Calculated properties

- PuNpK₂Br₈ [P-1, no. 2]: r2SCAN+U E_VBM − E_VBM(opposite spin) 1.26 eV, spin splitting between the conduction band edges 1.67 eV
- Nb2Te3S [P3m1]: r2SCAN+rVV10 total spin moment (SOC included) 1.60 μB per formula unit
- Tl₂Te₃ [Cc, no. 9]: r2SCAN+rVV10 E_above_hull 43 meV per atom, E_coh per atom 2.62 eV atom⁻¹, mass per unit volume 7.53 g/cm³, ΔEf with SOC -0.132 eV atom⁻¹ [experiment: density = 7.988 g/cm³ (monoclinic, X-ray density, X-ray diffraction); Tl2Te3 (C2/c): formation enthalpy = -90.2 kJ/mol (at 298 K, by electromotive force measurements)]
- Pt₃MnO₆ [Cmmm, no. 65]: r2SCAN+U formation energy from the elements -1.04 eV atom⁻¹
- Nb₄SbS₈ [P6₃/mmc, no. 194]: r²SCAN volume per atom 20.8 A^3/atom
- Ba₂AsN₂ [C2/m, no. 12]: r2SCAN+rVV10 Ba 5p orbital occupancy per atom 6.0, barium 5p band centre (filled states only, valence band top at zero) -13.27 eV, As 4s orbital occupancy per atom 1.8, arsenic 4s band centre (filled states only, valence band top at zero) -8.80 eV, As 4p orbital occupancy per atom 4.8, arsenic 4p band centre (filled states only, valence band top at zero) -0.83 eV
- ZnTi₂Ge₃ [Amm2, no. 38]: r²SCAN reflectance (λ = 450 nm) 50 %, reflectance (λ = 550 nm) 53 %, reflectance (λ = 633 nm) 53 %, reflectance (λ = 650 nm) 53 %
- Ag₂Mg₃Sr₂ [C2/m, no. 12]: r²SCAN density of states at the Fermi energy 0.47 per eV per atom